| Crystal | Space group | System | Functional | Remark | Result | expt. |
|---|---|---|---|---|---|---|
| Ti3Mn | Immm | - | GGA-PBEsol | - | lowest optical phonon at the zone centre (negative if imaginary) 92.72 cm⁻¹ | - |
| Zr3N4 | R-3m | (0001) in-plane biaxial strain of -1.6% | HSE | - | calculated band gap 1.77 eV | unstrained Zr3N4 (phase not stated): band gap = 2.2 eV (approximate value) |
| TiSi3C4 | P-4m2 | - | DFT-LDA | doubtful | electron effective mass 0.37 m_e | - |
| AgAlSiTeSe3 | P1 | - | r²SCAN | - | density 4.734 g/cm³; mean distance to the nearest neighbour 2.399 Å; lattice constant a 5.847 Å; lattice constant b 6.011 Å; lattice constant c 6.635 Å; mean distance from Te to its 3 nearest neighbours 2.637 Å | - |
| MoCo2 | Fd-3m | - | MS0 | - | formation energy 0.00 eV/atom | - |
| MnBeZn2O4 | I-42m | in the MgBeZn2O4 lattice | GGA-PBEsol | without LO-TO splitting | highest zone-center phonon 680 cm-1 | - |
| SrPbCdO2ICl | Cm | - | GGA-PBEsol | - | volume 23.6 Å³/atom | - |
| ReSTe | F-43m | - | TM | - | volume 21.0 Å³/atom | volume = 21.11 Å³/atom (296 K, diffraction) |
| AgGaTe2 | I-42d | +3% biaxial (110) strain at constant perpendicular cell length | GGA-PBEsol | without LO-TO splitting | highest zone-center phonon 185 cm-1 | - |
| ZnTe | P6422 | (11-20) in-plane biaxial strain of -2.4% | SevenNet-0+D3(BJ) (machine-learned potential) | - | volume 24.8 Å³/atom | unstrained ZnTe (F-43m): volume = 28.22 Å³/atom (diffraction) |
| Ti3AuN | Pm-3m | (001) in-plane biaxial strain of +3% | HISS | doubtful | volume 14.2 Å³/atom | - |
| CaZnGa4O8 | F-43m | - | TASK | doubtful | hole mass (harmonic mean over directions) 3.883 m_e | - |
| ZnO | P3m1 | (0001) in-plane biaxial strain of +2.4% | HSE | - | volume 12.3 Å³/atom | unstrained ZnO (P63mc): volume = 11.90 Å³/atom (293 K, diffraction) |
| CsCO3 | R-3c | - | GGA-PBEsol | - | elastic constant C44 4.73 GPa; Poisson's ratio (Hill average) 0.382; longitudinal speed of sound in a polycrystal 2.531 km/s; transverse speed of sound in a polycrystal 1.107 km/s; elastic Debye temperature 130.7 K | - |
| Li4IrCu | I422 | - | rev-vdW-DF2 | - | formation energy -0.03 eV/atom | - |
| NaAgGa2S4 | I-4 | - | r²SCAN | - | hole mass (harmonic mean over directions) 1.820 m_e | - |
| Co3In2Ge | Cmmm | - | PET-OMat-S (machine-learned potential) | - | formation energy 0.06 eV/atom | - |
| Zr2SnPtTe8 | P3m1 | - | rVV10 | - | formation energy -0.52 eV/atom | - |
| LuMgTi4Co6 | I4/mmm | - | r²SCAN | doubtful | volume 14.1 Å³/atom | - |
| In2Ga3As4Sb | Cm | on the lattice of In2Al3As4Sb | r²SCAN | - | mean distance to the nearest neighbour 2.512 Å; mean distance from the Ga site to its 4 nearest neighbours 2.509 Å | - |
| Ca2P2O7 | C2/m | - | AM05 | without LO-TO splitting | highest zone-center phonon 1070 cm-1 | - |
| ordered Cd0.2Zn0.8Se | R3m | (0001) in-plane biaxial strain of -2.25% | HSE | - | volume 23.5 Å³/atom | - |
| Ba2IrO4 | I4/mmm | -1% biaxial strain in the (110) plane | GGA-PBEsol | without LO-TO splitting | highest zone-center phonon 601 cm-1 | - |
| GeSi8C | R3m | +1% biaxial strain in the (10-10) plane | PET-OMat-S (machine-learned potential) | without LO-TO splitting | highest zone-center phonon 717 cm-1 | - |
| Hf4RuAlC2 | P-6m2 | - | GGA-PBEsol | - | elastic constant C33 305.0 GPa; elastic constant C44 91.33 GPa; Poisson's ratio (Hill average) 0.244; longitudinal speed of sound in a polycrystal 5.095 km/s; transverse speed of sound in a polycrystal 2.965 km/s; elastic Debye temperature 392.7 K | - |
| Nb4W | I4/m | +1.5% biaxial strain in the (001) plane | vdW-DF3-opt2 | - | calculated band gap 0.00 eV | - |
| Ti4MoS5Se5 | P3m1 | - | r²SCAN+rVV10 | - | formation energy -1.28 eV/atom | - |
| PtPbBiO6 | P312 | - | MACE-MPA-0 (machine-learned potential) | without LO-TO splitting | highest zone-center phonon 496 cm-1 | - |
| LaN | I-43m | - | GGA-PBEsol | - | calculated band gap 0.72 eV | - |
| ordered Mg0.5Cd0.5O | R-3m | - | SevenNet-0 (machine-learned potential) | - | volume 11.7 Å³/atom | - |
| Ta4ZnGeC2 | P-6m2 | - | DFT-LDA | - | density of states within about 0.2 eV of the Fermi level 0.409 states/eV per atom | - |
| K3F2Br | Immm | +3% uniaxial deformation along [100] | r²SCAN | - | longest distance from Br to its first shell of neighbours 3.527 Å; mean transverse strain -0.802 % | - |